DFT results

r²SCAN run on CrFeCoCu [F-43m] finished: density of states within about 0.2 eV of the Fermi energy = 1.112 states/eV per atom, mean Fermi velocity ⟨v_F⟩ = 1.645 10⁵ m/s, spin polarization near the Fermi level = 23.68 %, max. atomic spin moment m_s = 3.025 Bohr magnetons
GFN1-xTB (tight binding) run on fcc platinum finished: volume per atom = 17 A^3/atom; vs expt.: volume = 15.08 Å³/atom (diffraction)
MACE-MPA-0 (machine-learned potential) run on tetragonal ScAlAs2 [I4_1/amd] finished: E_f = -0.7 eV atom⁻¹
PBEsol run on monoclinic Ir7Ni [C2/m], (100) in-plane biaxial strain of +1.2% finished: volume per atom = 14 A^3/atom